Calculated properties

1. tetragonal TaSc4N5 (space group I4/m, tetragonal): r2SCAN width of the clear window above the lowest plasmon 0.25 eV, width of the hyperbolic range of photon energy 0.00 eV, chroma C* 55, lightness L* 51, redness a* 53, yellowness b* 13
2. monoclinic CuAgSiTe3 (space group Cc, monoclinic): r2SCAN formation energy -0.1 eV/atom
3. orthorhombic BiFeO3 (bismuth ferrite) (space group Pna21, orthorhombic): r²SCAN+U volume 14 Å³/atom; vs lab value: BiFeO3 (R3c): volume = 12.47 Å³/atom (295 K, diffraction)
4. TcAlGe (space group I4mm): r2SCAN bulk modulus 189 GPa